Calculations on AlBaHSi in P3m1 (+1% biaxial strain parallel to (0001), zero out-of-plane strain) with revPBE yield a theoretical E_gap of 0.71 eV.

Calculations on ReS8Ti3 in P-6m2 (at p = 0.5 GPa) with vdW-DF yield a theoretical E_gap of 0.00 eV.

Calculations on monoclinic O2Zr with r2SCAN yield a theoretical E_gap of 4.19 eV. In the lab, it shows a band gap of 5.5 eV.

Calculations on BiGeSb3Se7 in P3m1 with rev-vdW-DF2 (remark: doubtful: the gap is so narrow that the bands may be crossed or inverted) yield a theoretical E_gap of 0.04 eV.

With GLLB-SC, we obtain for Sc8AlInN10 in P4/m a theoretical E_gap of 2.08 eV.

With HSEsol, we obtain for B2InN3 in Fmm2 a theoretical E_gap of 3.12 eV.

With PBE, we obtain for AgZr3 in Pm-3m a theoretical E_gap of 0.00 eV.

With rVV10, we obtain for ordered W0.25Mo0.75Se0.5Te1.5 in P3m1 (-2.4% (0001) biaxial strain) a theoretical E_gap of 0.32 eV.

With HSE06@PBE, we obtain for Pb2ZrSiO6 in Amm2 a theoretical E_gap of 3.28 eV.

With HSE06@PBE, we obtain for MgSn5O6 in Pm a theoretical E_gap of 1.55 eV.

Calculations on BrCdHgP in Pmm2 with WC yield a theoretical E_gap of 0.89 eV.

Calculations on C15 CaPd2 in Fd-3m (at 1.5 GPa) with PBE+SOC yield a theoretical E_gap of 0.00 eV.

With HSE06@PBE, we obtain for BiLiSe6Zr2 in Pmm2 (at p = 2 GPa) a theoretical E_gap of 1.18 eV.

Calculations on ordered In0.75Al0.25N in Cmmm with r2SCANh yield a theoretical E_gap of 1.37 eV.

With HSE06@PBE, we obtain for ordered Hg0.5Zn0.5S in Cm (-1.5% uniaxial deformation along [010]) a theoretical E_gap of 1.41 eV.

With revPBE, we obtain for Co2PtPdSi2 in P-4m2 a theoretical E_gap of 0.00 eV.

Calculations on ordered PbS0.5Se0.5 in P4/nmm (+0.75% (001) biaxial strain) with PBEsol yield a theoretical E_gap of 0.21 eV. In experiments on unstrained PbS0.5Se0.5 (alloy, Fm-3m), the band gap is 0.33 eV (300 K).

Calculations on ordered HfS1.2Se0.4Te0.4 in Cm (+1% uniaxial deformation along [100]) with r2SCAN+rVV10 yield a theoretical E_gap of 0.00 eV.

Calculations on SSeW in P-3m1 with LAK yield a theoretical E_gap of 0.93 eV. When SSeW (P3m1) is measured, the optical gap is 1.89 eV (film, 1 layer, 4 K, reflectance contrast and photoluminescence).

Calculations on ordered Sn0.75Ge0.25O in Cm (at p = 1 GPa) with B3LYP yield a theoretical E_gap of 2.60 eV.

With PBE+D3(BJ), we obtain for AlO4Sb in P3_121 a theoretical E_gap of 2.75 eV.

Calculations on AlCu in P4/mmm (-0.75% uniaxial deformation along [110]) with r2SCAN (remark: doubtful: it relaxed to a cell whose proportions differ from the given one's by over 8%) yield a theoretical E_gap of 0.00 eV. Experiment gives unstrained AlCu (body-centered orthorhombic) a band gap of 0 eV (metallic, no gap).

With LAK, we obtain for Al2F9Sc in P4/mmm (using the GaAl2F9 cell parameters) a theoretical E_gap of 7.30 eV.

Calculations on GaBO3 in R-3c (on the lattice of InBO3) with HSEsol yield a theoretical E_gap of 3.19 eV.

With LDA, we obtain for O4SiTi in P-42_1m a theoretical E_gap of 1.48 eV.

Calculations on ordered Na0.5Li0.5Ta0.5Nb0.5O3 in R3 (+0.75% (0001) biaxial strain) with PBEsol yield a theoretical E_gap of 3.09 eV.

With r2SCAN+D4, we obtain for Mg in Fm-3m a theoretical E_gap of 0.00 eV. Experimentally, Mg (phase not stated) has a band gap of 0 eV (a metal, no gap).

Calculations on GeSi2N4 in Imma (-2.4% biaxial strain in the (001) plane, other dimensions held) with PBE+D3 yield a theoretical E_gap of 1.89 eV.

Calculations on a sheet of InTe with HSE06@PBE yield a theoretical E_gap of 2.30 eV.

Calculations on M'-YTaO4 in P2/c (-2.25% biaxial strain in the (001) plane, other dimensions held) with GLLB-SC yield a theoretical E_gap of 6.68 eV. In the lab, YTaO4 (P2/c) shows an optical gap of 5.1 eV (at an unstated temperature, from absorption and luminescence, on a powder).

Calculations on MoTeSe in R3m (+3% biaxial strain in the (0001) plane) with HSE06 yield a theoretical E_gap of 0.83 eV.

With r2SCAN+D3(BJ), we obtain for AlH4Rb in I-4m2 a theoretical E_gap of 4.39 eV.